Ta3Ti2C5 (space group C2/m), +1.5% uniaxial strain along [010] by r2SCAN → lattice constant a 9.848 Å, lattice constant b 4.490 Å, lattice constant c 6.964 Å, density 10.65 g/cm³, mean distance to the nearest neighbour 2.181 Å, shortest distance from Ta to its first shell of neighbours 2.186 Å
In2PbP2 (space group Cmcm, #63) by PET-OMAD-S (machine-learned potential) → bulk modulus 44 GPa
SnO2 (space group P3_221, #154) by PBE+D3(BJ) → formation energy -1.19 eV per atom [expt.: SnO2 (P42/mnm): formation enthalpy -577.6 kJ/mol (298 K)]
Hf3TiAl2C2 (space group P-3m1, #164), P-3m1 ordered phase, 0% dissimilar pairs by r2SCAN → volume 15.9 Å³ per atom
Cr3CN2 (space group P-3m1) by PW91 → net magnetic moment 0.93 μB per atom
L12 Pd3Fe by PBE → bulk modulus 169 GPa [expt.: bulk modulus 188 GPa (atomically ordered cubic (Cu3Au type), single crystal, high-pressure single-crystal neutron diffraction)]
Ni9Al3C (space group P4/mmm, #123), +2.4% (001) biaxial strain by PET-OMat-S (machine-learned potential) → energy relative to the unstrained cell 8.472 meV/atom, mean in-plane stress, positive in tension 4.830 GPa
zinc-blende BeS, [001] axis strained uniaxially by -1% by PET-OMAD-S (machine-learned potential) → energy relative to the unstrained cell 0.502 meV/atom, uniaxial stress, positive in tension -1.125 GPa
alpha-BiI, under +3.6% shear between [010] and [100] by r2SCAN+D3(BJ) → energy relative to the unstrained cell 2.236 meV/atom, shear stress 0.485 GPa
Fe3NiAs4 (space group Pm, #6), at the lattice parameters of Fe3NiP4 by PBEsol → theoretical band gap 0.00 eV
VCl2 (space group C2/m, #12), under +3% shear between [010] and [001] by PBE+D3(BJ) → mean distance to the nearest neighbour 2.447 Å, shortest distance from Cl to its first shell of neighbours 2.447 Å, longest distance from Cl to its first shell of neighbours 2.460 Å
Li12Au4SO11 (space group Amm2), +0.75% uniaxial strain along [010] by PBEsol → lattice constant a 3.652 Å, lattice constant b 13.06 Å, lattice constant c 13.08 Å, density 5.745 g/cm³, mean distance to the nearest neighbour 1.947 Å, shortest distance from Au to its first shell of neighbours 1.984 Å
WTa3Se4Te4 (space group P3m1, #156) by rVV10 (remark: doubtful) → density of states within about 0.4 eV of the Fermi level 0.599 states/eV per atom
HfMoS4, 2D sheet, at the lattice parameters of TiMoS4 by r2SCAN → density of states within about 0.2 eV of the Fermi level 0.468 states/eV per atom
Pb4Sn2S4TeSe (space group Amm2, #38), +1% biaxial strain parallel to (001), zero out-of-plane strain by PBE → hole mass (harmonic mean over directions) 0.680 m_e, energy relative to the unstrained cell 1.878 meV/atom, mean in-plane stress, positive in tension 0.991 GPa
MoW3 (space group Fm-3m, #225), -1% (001) biaxial strain by EAM (force field) → volume 15.7 Å³ per atom
SnSi4C3Ge2 (space group P3m1, #156) by GFN1-xTB (tight binding) → density of states within about 0.2 eV of the Fermi level 0.206 states/eV per atom
AlGeSiO6 (space group P2, #3), +0.8% (001) biaxial strain by PET-OMAD-S (machine-learned potential) → volume 16.1 Å³ per atom
HgZnTe2 (space group P-4m2) by PBEsol → lattice constant a 4.441 Å, lattice constant c 6.308 Å, density 6.957 g/cm³, mean distance to the nearest neighbour 2.687 Å, shortest distance from Zn to its first shell of neighbours 2.648 Å, longest distance from Zn to its first shell of neighbours 2.648 Å
KNaH2S2 (space group Pm, #6), -1% (001) biaxial strain by GW (G₀W₀@LDA) → theoretical smallest direct gap 4.944 eV
2H-WS2 (space group P63/mmc) by rVV10 → lattice constant a 3.214 Å, lattice constant c 12.48 Å, density 7.376 g/cm³, mean distance to the nearest neighbour 2.440 Å [expt.: a = 3.154 Å (2H), density 7.6 g/cm³ (hexagonal, 298 K)]
cuprite-type Ag2O (space group Pn-3m) by r2SCAN → volume 17.9 Å³ per atom [expt.: volume 17.98 Å³/atom (diffraction)]
Sn3SiSe8 (space group P-3m1, #164) by PBE+D3(BJ) → volume 24.4 Å³ per atom
BaSb2O6 (space group P-31m, #162), +1.2% (0001) biaxial strain by CHGNet 0.3.0 (machine-learned potential) → volume 16.4 Å³ per atom [expt.: unstrained BaSb2O6 (P-31m): volume 15.59 Å³/atom (294 K, diffraction)]